Simulation summary

- rhombohedral Ca2PdZrO6 (space group R-3, no. 148): r²SCAN calculated band gap 1.80 eV
- DyVO4 (space group P4/nbm): HSE06 (remark: 4f levels left out) calculated band gap 3.75 eV; vs measured: DyVO4 (I41/amd): band gap = 3.65 eV (powder, diffuse reflectance)
- Y3Al5O12 (space group Pm): HSE06 calculated band gap 6.75 eV; vs measured: Y3Al5O12 (Ia-3d): band gap = 8.0 eV
- La2AlCr2N5 (space group Cmmm): r²SCAN calculated band gap 0.00 eV
- tetragonal Li2FeF4 (space group P4/mmm, no. 123): r2SCANh calculated band gap 3.13 eV
- monoclinic Ag3CuTeS (space group P2_1, no. 4): HSE06+D3 calculated band gap 0.95 eV
- orthorhombic SiNI (space group Pca2_1, no. 29): r²SCAN calculated band gap 2.89 eV
- Ru2CuSn (space group P63/mmc): r²SCAN calculated band gap 0.00 eV
- ZnAl2Se4 (space group Fd-3m): DD-r2SCANH with spin-orbit coupling calculated band gap 2.75 eV; vs measured: ZnAl2Se4 (I-4): band gap = 3.52 eV (13 K, optical energy gap)
- tetragonal Be(NO3)2 (space group I-42d, no. 122): HSE06 calculated band gap 5.87 eV
- orthorhombic Ni2CoMoO6 (space group Pna2_1, no. 33): r2SCAN+U calculated band gap 1.85 eV
- monoclinic phosphorus dioxide fluoride (space group P2_1, no. 4): HSE06 calculated band gap 7.68 eV
- CuPd2F6 (space group Pbcn): r²SCAN calculated band gap 1.29 eV
- tetragonal Li2BeCl4 (space group P-42c, no. 112): r2SCAN0 calculated band gap 8.49 eV
- Si3BC3S (space group P-3m1): HSE06 calculated band gap 1.88 eV
- hexagonal K2NiP (space group P-6m2, no. 187): r²SCAN calculated band gap 0.00 eV
- monoclinic AgCo2O4 (space group P2/c, no. 13): r2SCAN+U calculated band gap 0.93 eV
- antiperovskite Mn3InN (space group Pm-3m): r²SCAN calculated band gap 0.00 eV
- orthorhombic Y2Fe3Si4 (space group Cmcm, no. 63): r²SCAN calculated band gap 0.00 eV
- monoclinic Ca3IrO6 (space group P2_1/c, no. 14): HSE06 calculated band gap 1.84 eV
- rhombohedral Cd2NiO2(OH)2 (space group R-3m, no. 166): HSE06 calculated band gap 2.34 eV
- MgGeP2 (space group Pna21): HSE06 calculated band gap 2.13 eV; vs measured: MgGeP2 (sphalerite, F-43m): band gap = 2.0 eV
- monoclinic SrZnSn5 (space group Cc, no. 9): r²SCAN calculated band gap 0.68 eV
- monoclinic Ga2IrO6 (space group C2, no. 5): HSE06 calculated band gap 1.34 eV
- monoclinic Sn2MoO4 (space group P2_1/c, no. 14): r2SCAN+rVV10 calculated band gap 0.00 eV
- tetragonal Ti9Co8Sn3C6 (space group P4/mmm, no. 123): r²SCAN calculated band gap 0.00 eV
- rhombohedral Sc3AlO6 (space group R-3, no. 148): HSE06 calculated band gap 6.29 eV
- cubic Rb7NaGe6Si2 (space group Pa-3, no. 205): r²SCAN calculated band gap 1.81 eV
- trigonal Al2IrO6 (space group P-31m, no. 162): HSE06 calculated band gap 0.79 eV
- rhombohedral Cr6B (space group R-3m, no. 166): r²SCAN calculated band gap 0.00 eV
- MnGe2O6 (space group P42/mnm): HSE06 calculated band gap 3.00 eV
- orthorhombic ZrRuF8 (space group Cmmm, no. 65): r2SCAN+rVV10 calculated band gap 1.34 eV